DFT results

Crystal & Space group & System & Functional & Remark & Result & experiment \\
\hline
LiCd & Fd$\bar{3}$m & in the unit cell of LiAl & PBEsol & - & density of states within about 0.2 eV of the Fermi energy 0.293 states/eV per atom; ⟨v$_F$⟩ 11.08 10⁵ m/s & - \\
GaGe$_2$SbTe$_5$ & P3m1 & - & r2SCAN+rVV10 & - & enthalpy of formation -0.10 eV/atom & - \\
NiCoIn & P6$_3$/mmc & - & PET-OMat-S (machine-learned potential) & - & C$_{44}$ 15.29 GPa & - \\
α-stannous oxide & - & - & r2SCAN+rVV10 & - & average volume per atom 17.2 A^3/atom & volume = 17.46 Å³/atom (diffraction) \\
PbAl$_2$ZrO$_6$ & R32 & - & PBE & - & directionally averaged hole effective mass (harmonic mean) 1.371 m₀ & - \\
SnSi$_4$Ge$_5$ & R3m & biaxially strained by -0.75% in the (0001) plane & PBEsol & - & unit-cell parameter a 3.961 Å; cell parameter along the c axis 49.27 Å; calculated density 4.423 g/cc; average nearest-neighbor distance ⟨d$_{NN}$⟩ 2.411 Å; shortest Sn–neighbor distance in the first coordination shell 2.535 Å; longest Sn–neighbour distance in the first coordination sphere 2.632 Å & - \\
indium(III) phosphide (InP) & - & biaxially strained by +2.4% in the (110) plane & LDA & - & E$_{strained}$ − E$_{unstrained}$ 11.92 meV per atom; average in-plane normal stress (+ tensile, − compressive) 3.163 GPa & - \\
Ta$_3$NbSe$_8$ & - & atomically thin sheet & PBE & - & work function φ 4.82 eV & - \\
K$_3$Cr$_2$O$_2$F$_7$ & C2/c & - & PBE+U & - & magnetization M 0.29 μB per atom & - \\
KCu$_3$VS$_4$ & P$\bar{4}$3m & - & MACE-MPA-0 (machine-learned potential) & - & average volume per atom 21.3 A^3/atom & - \\
β-LiAl & Fd-3m & +2% uniaxial strain along [001] & PBE & - & calculated density 1.747 g/cc; average nearest-neighbor distance ⟨d$_{NN}$⟩ 2.757 Å; shortest Li–neighbor distance in the first coordination shell 2.757 Å; longest Li–neighbour distance in the first coordination sphere 2.757 Å; average transverse strain -0.726 % & unstrained LiAl (δ, cubic, Fd-3m): density = 1.725 g/cm³ \\
wurtzite InN & P63mc & -1.5% biaxial strain in the (0001) plane & MACE-MPA-0 (machine-learned potential) & - & E$_{strained}$ − E$_{unstrained}$ 5.244 meV per atom; average in-plane normal stress (+ tensile, − compressive) -3.522 GPa & - \\
Ga$_3$AlAs$_4$ & Pmm2 & - & MS2 & - & calculated band gap E$_g$ 1.31 eV & Ga0.75Al0.25As (alloy, F-43m): band gap = 1.81 eV (film, 300 K, direct, reflectivity) \\
rock-salt germanium carbide & Fm$\bar{3}$m & - & GFN1-xTB (tight binding) & - & density of states within about 0.2 eV of the Fermi energy 0.476 states/eV per atom; ⟨v$_F$⟩ 5.471 10⁵ m/s; energy per atom referenced to the P63mc structure 958.3 meV per atom & - \\
BiSbNb$_2$Cl$_{16}$ & C2 & uniaxial strain ε = +1% along [010] & PET-OMat-S+D3(BJ) (machine-learned potential) & - & average volume per atom 29.0 A^3/atom & - \\
Ge$_3$Si$_3$N$_8$ & R3 & biaxially strained by +1% in the (10$\bar{1}$0) plane & PBEsol & - & average in-plane normal stress (+ tensile, − compressive) 4.426 GPa & - \\
MoWO$_6$ & P4mm & biaxially strained by +2.25% in the (001) plane & r²SCAN & doubtful & E$_{strained}$ − E$_{unstrained}$ 18.98 meV per atom & - \\
HfZrO$_3$Te & Pmm2 & - & PBEsol & - & Θ$_D$ (elastic) 256.3 K & - \\
ScLuO$_3$ & P3m1 & biaxially strained by +3.6% in the (0001) plane & SevenNet-0 (machine-learned potential) & - & average volume per atom 12.3 A^3/atom & - \\
WNb3Mo2C3 & P3m1 & - & revTPSS & - & calculated band gap E$_g$ 0.00 eV & - \\
MnFe$_2$Ni$_9$ & P$\bar{3}$m1 & biaxially strained by +3% in the (0001) plane & r²SCAN & - & magnetization M 1.35 μB per atom & - \\
InGaO$_3$ & R32 & - & PBE & - & average volume per atom 11.6 A^3/atom & InGaO3 (P63/mmc): volume = 11.42 Å³/atom (diffraction) \\
lead monoxide (PbO) & - & atomically thin sheet & r2SCAN+D3(BJ) & - & calculated E$_g$ (direct) 2.819 eV & - \\
WIrO4 & Pmmm & - & PBEsol & doubtful: the average over energy may be far from the value at the Fermi level itself, and can even change the other way & density of states within about 0.4 eV of the Fermi energy 0.473 states/eV per atom & - \\
Ag$_3$Zn$_3$SnGe & Pm & - & MACE-MPA-0 (machine-learned potential) & - & Hill shear modulus 7.21 GPa; VRH Young's modulus 20.73 GPa; VRH Poisson's ratio 0.438; longitudinal acoustic velocity (polycrystalline average) 2.841 km s⁻¹; S-wave velocity of the polycrystalline material 0.942 km s⁻¹; Θ$_D$ (elastic) 121.4 K & - \\
Zn$_4$InGaO$_7$ & P6$_3$/mmc & (0001) plane strained biaxially by +2.4%, remaining dimensions unchanged & PBE & - & average nearest-neighbor distance ⟨d$_{NN}$⟩ 2.020 Å; shortest O–neighbor distance in the first coordination shell 1.966 Å; longest O–neighbour distance in the first coordination sphere 2.246 Å & - \\
platinum(IV) sulfide (PtS$_2$) & - & atomically thin sheet & HSEsol & - & calculated E$_g$ (direct) 2.826 eV & - \\
W2NbCN2 & Cm & Cm order with 56% unlike pairs & PET-OMat-S (machine-learned potential) & - & enthalpy of formation -0.39 eV/atom & - \\
KLiNb$_2$O$_6$ & R3 & - & SevenNet-0 (machine-learned potential) & - & average volume per atom 13.2 A^3/atom & - \\
WMoAl$_{10}$ & P312 & biaxially strained by -2% in the (10$\bar{1}$0) plane & r²SCAN & - & density of states within about 0.4 eV of the Fermi energy 0.179 states/eV per atom & - \\
TiW$_2$TaSi$_4$ & Pmm2 & - & PET-MAD-S 1.6 (machine-learned potential) & doubtful: it relaxed to a cell whose proportions differ from the given one's by over 8% & average volume per atom 15.4 A^3/atom & - \\
SnSi$_7$ & Pmm2 & under an applied pressure of 2 GPa & LDA & - & average volume per atom 20.5 A^3/atom & - \\